Compound, Space group, expt., Method, V/N [Å3/atom]
Na3Cu2FeO6, C2/m, -, r2SCAN+U, 10.2
MnNi6As, Fm-3m, -, DFT (r2SCAN), 11.2
WC-type vanadium nitride, -, VN (Fm-3m): volume 8.79 Å³/atom (diffraction), DFT-PBEsol, 8.3
CaScSb, I4/mmm, -, DFT (r2SCAN), 27.7
Cd8Te7S, F-43m, -, r2SCAN+rVV10, 33.3
C2SF6, #11, -, r2SCAN+rVV10, 13.0
TiV2O7, #205, -, r2SCANh, 15.6
Ag2GeTeS2, #44, -, DFT (r2SCAN), 25.3
CaNbO4, #2, -, HSEsol, 13.8
Fe5Si2B, #140, -, DFT (r2SCAN), 10.5
C6ON2S4F, #36, "volume 14.19 Å³/atom (293 K, diffraction)", r2SCAN+rVV10, 13.7
RbNaO, P4/nmm, -, DFT (r2SCAN), 17.8
TeCl, #12, -, rev-vdW-DF2, 29.4
GdNi4Si, #65, -, DFT (r2SCAN), 13.4
Ruddlesden–Popper Sr3Zr2O7, #36, -, DFT (r2SCAN), 14.8
Sc3ZnGa2, #164, -, DFT (r2SCAN), 18.5
LiSrSb, #62, volume 27.29 Å³/atom (diffraction), hybrid DFT (HSE06), 27.4
SrTa2N4, Cmcm, -, DFT (r2SCAN), 12.5
TaSiAs, P4/nmm, volume 16.03 Å³/atom (diffraction), DFT (r2SCAN), 16.1
Hf4CN3, #166, -, DFT (r2SCAN), 11.8
orthorhombic MgGeN2, Pna21, -, hybrid DFT (HSE06), 11.7
chromium gallium carbide, #194, -, DFT (r2SCAN), 11.9
ZrBe3, #59, -, DFT (r2SCAN), 12.1
NaAl3Si3O11, Cc, -, DFT (r2SCAN), 12.9
sodium thiocyanate, #62, volume 19.36 Å³/atom (diffraction), DFT (r2SCAN), 18.8
Fe6CoSi, #160, -, DFT (r2SCAN), 11.3
Sc3Ni2Si3, #63, volume 15.80 Å³/atom (diffraction), DFT (r2SCAN), 15.6
hedenbergite (CaFeSi2O6), -, volume 11.25 Å³/atom (diffraction), r2SCAN+U, 11.3
ZnRh2O4, Fd-3m, volume 11.12 Å³/atom (diffraction), DFT (r2SCAN), 11.1
Li2ZnGeS4, #121, "Li2ZnGeS4 (Pc): volume 19.84 Å³/atom (296 K, diffraction)", DFT (r2SCAN), 19.7
K4Hf5O12, P-3m1, -, DFT (r2SCAN), 14.3
PbHg2O4, #12, -, DFT (r2SCAN), 15.7